First-principles data

According to HSE03, Zn6WO8 (Fm-3m) (at 2 GPa) has a computed band gap of 0.0 eV.
According to r²SCAN, Pb4Ge5C (No. 160) has a computed band gap of 0.0 eV.
According to revPBE, cobalt monoxide (No. 131) (in the PdO lattice) has a computed band gap of 0.0 eV.
According to WC, Ti2MoRu (No. 123) has a computed band gap of 0.0 eV.
According to HSE, ordered Mg0.75Cd0.25O (No. 221) has a computed band gap of 2.7 eV.
According to HSE06@PBE, ordered In0.5Ga0.5N (No. 115) has a computed band gap of 1.1 eV. As measured, In0.5Ga0.5N (alloy, wurtzite, P63mc) has a band gap of 1.75 eV (film, 295 K, optical absorption).
According to GW (G0W0@PBE), lanthanum scandate (No. 194) (+3% strain applied along the [0001] axis) has a computed band gap of 5.2 eV. Measurements on unstrained LaScO3 (Pnma) find a band gap of 6.0 eV (onset of optical conductivity).
According to GW (G0W0@PBE), ordered W0.5Mo0.5O3 (No. 38) (under 6 GPa) has a computed band gap of 2.3 eV.
At the HSE06+D3(BJ) level, B3Sb2As (No. 44) shows a computed band gap of 1.3 eV.
According to PBE+D3(BJ), Cu4C2N3F3 (P-62m) has a computed band gap of 0.0 eV.
At the WC level, an isolated sheet of arsenic(III) telluride (under an in-plane biaxial strain of +1.2%) shows a computed band gap of 0.5 eV.
At the HSE06@PBE level, an isolated sheet of NbReS4 (under an in-plane biaxial strain of +2.4%) shows a computed band gap of 1.4 eV.
At the HSE level, brookite titania (No. 61) ((001) biaxial strain, ε = +1.2%) shows a computed band gap of 3.8 eV. Measurements on unstrained TiO2 (brookite, Pbca) find a band gap of 3.2 eV (direct).
At the GGA-PBEsol level, ordered Sb0.5As1.5Ga (No. 156) shows a computed band gap of 0.0 eV.
At the GW (G0W0@PBE) level, rutile HfO2 (P42/mnm) shows a computed band gap of 5.7 eV. When HfO2 (monoclinic, P21/c) is measured, the band gap is 5.7 eV.
At the MS2 level, HfZr2O6 (No. 71) (under 4.5 GPa) shows a computed band gap of 3.8 eV.
According to GGA-PBE, ordered W0.5Mo0.5SeTe (No. 11) ((001) biaxial strain, ε = -1.6%) has a computed band gap of 0.0 eV.
At the GGA-PBE level, PtIrNi2Si4 (No. 6) shows a computed band gap of 0.0 eV.
At the HSE06+D3(BJ)-ATM level, In4As3Sb (P3m1) shows a computed band gap of 0.0 eV.
According to r²SCAN, TaSSe (No. 160) has a computed band gap of 0.0 eV. Experiment gives TaSSe (phase not stated) a band gap of 0 eV (a metal, no gap).
At the DFT-LDA level, an isolated sheet of ordered Sn0.5Ge0.5Se0.25Te0.75 (under an in-plane biaxial strain of -0.8%) shows a computed band gap of 0.2 eV.
According to HSEsol, Al2AsBi (P3m1) (on the lattice of Al2AsSb) has a computed band gap of 0.3 eV.
According to r²SCAN, WRu2 (No. 164) has a computed band gap of 0.0 eV.
At the GLLB-SC level, ScGe2SbTe5 (No. 156) (biaxially strained by +2% in the (0001) plane, cell otherwise fixed) shows a computed band gap of 0.8 eV.